monoclinic SO₂ (sulfurous anhydride) (space group No. 4) (at 1.5 GPa) was studied in vdW-DF-C09, where its lowest optical phonon at the zone centre (negative if imaginary) equals 84.93 cm⁻¹.
tetragonal NbS (niobium(II) sulfide) (space group No. 109) was studied in HSE06, where its volume equals 15.2 Å³ per atom. When NbS (P-6m2) is measured, the volume is 15.55 Å³/atom (diffraction).
Within PBEsol, Hf2SiB6 (space group P6/mmm) is found to have a lowest optical phonon at the zone centre (negative if imaginary) of -190.9 cm⁻¹.
Within PBEsol, tetragonal BaPb₂SnTe₄ (space group No. 123) is found to have a volume of 35.2 Å³ per atom.
Within HSE06, monoclinic InAl₂SbAs₂ (space group No. 8) (remark: doubtful: it includes the strain energy of another functional's geometry) is found to have a formation energy of -0.43 eV per atom.
Within PBEsol, tetragonal HfZrMoCo (space group No. 99) is found to have a volume of 16.6 Å³ per atom.
Within PET-OMat-S (machine-learned potential), monoclinic TiRh₂ (space group No. 10) is found to have a volume of 14.5 Å³ per atom.
Within r²SCAN, CdZn3O4 (space group R-3m) is found to have a mean electron effective mass of 0.19 electron masses.
LaAg2Al2 (space group I4/mmm) (at 1.5 GPa) was studied in LAK, where its volume equals 22.1 Å³ per atom.
Within PBEsol, rhombohedral Ga₃AlAs₃Sb (space group No. 160) ([0001]–[11̄00] shear strain: +3.6%) (remark: without LO-TO splitting) is found to have a highest zone-center phonon frequency of 339 cm⁻¹.
MnZnCo2Se4 (space group P-42m) was studied in PBEsol+SOC, where its largest orbital moment on one atom, in size equals 0.165 μB.
Within HSE06, tetragonal NbWMo₂ (space group No. 123) is found to have a lowest optical phonon at the zone centre (negative if imaginary) of 154.2 cm⁻¹.
trigonal SrZn₂N₂ (space group No. 164) was studied in PBEsol+D3(BJ) (remark: doubtful: it includes the strain energy of another functional's geometry), where its formation energy equals -0.45 eV per atom.
hexagonal Ag₂SbTe (space group No. 187) was studied in WC, where its calculated band gap equals 0.00 eV.
orthorhombic RuP (ruthenium monophosphide) (space group No. 63) was studied in PBEsol, where its volume equals 14.8 Å³ per atom.
hexagonal ZnTe (zinc telluride) (space group No. 181) (ε = +2.25% along [0001], all other strain components zero) was studied in PBEsol, where its lowest optical phonon at the zone centre (negative if imaginary) equals 44.69 cm⁻¹.
Within LDA, tetragonal Cd₂AsI (space group No. 122) (at 3 GPa) is found to have a calculated smallest direct gap of 0.661 eV.
stannite Cu₂CdSnTe₄ was studied in WC (remark: doubtful: it includes the strain energy of another functional's geometry), where its formation energy equals -0.17 eV per atom.
trigonal CaRu₂O₆ (space group No. 162) was studied in SevenNet-l3i5 (machine-learned potential), where its lowest optical phonon at the zone centre (negative if imaginary) equals 120.5 cm⁻¹.
monoclinic CuV₂Te₄ (space group No. 12) was studied in HSE06, where its net magnetic moment equals 0.56 μB per atom.
Within HSE06+D3, trigonal Ca₂Al₂Se₅ (space group No. 164) is found to have a lowest optical phonon at the zone centre (negative if imaginary) of 35.20 cm⁻¹.
Within r²SCAN, tetragonal LaY₃Fe₄C₄ (space group No. 107) is found to have a volume of 15.3 Å³ per atom.
Within LDA, tetragonal ScAgTe₂ (space group No. 115) is found to have a calculated band gap of 1.19 eV.
orthorhombic Mn₂Fe₂InGa₃ (space group No. 69) was studied in SevenNet-l3i5 (machine-learned potential) (remark: not the ground state), where its elastic Debye temperature equals 301.2 K.
Within r²SCAN, orthorhombic K₃Li₂I₅ (space group No. 44) is found to have a formation energy of -1.67 eV per atom.
rhombohedral Bi₂SSe₂ (space group No. 166) was studied in r2SCAN+D3(BJ), where its calculated smallest direct gap equals 0.614 eV.
monoclinic Na₂Pd₃ (space group No. 12) was studied in PBEsol+DMFT, where its largest lasting moment of a d shell in the paramagnet equals 0.043 μB, its largest instantaneous moment of a d shell equals 0.567 μB and its mass enhancement of the quasiparticles equals 1.062.
Zr3TiAu4Al4 (space group C2/m) was studied in r²SCAN, where its net magnetic moment equals 0.14 μB per atom.
cubic BiAuF₆ (space group No. 225) was studied in r²SCAN (remark: doubtful: a missing or small moment may come from starting with too little spin, or none; without LO-TO splitting), where its highest zone-center phonon frequency equals 401 cm⁻¹.
infinite-layer CaCuO₂ (uniaxially strained by -2% along [100]) was studied in rev-vdW-DF2, where its volume equals 11.9 Å³ per atom.
tetragonal NbNi₂Si₂ (space group No. 139) was studied in r²SCAN, where its density equals 6.934 g/cm³, its mean distance to the nearest neighbour equals 2.343 Å, its lattice constant a equals 3.586 Å, its lattice constant c equals 9.926 Å and its mean distance from the Nb site to its 16 nearest neighbours equals 2.923 Å.
trigonal SnGe₄Si (space group No. 156) was studied in MGGAC, where its mean electron effective mass equals 0.12 electron masses.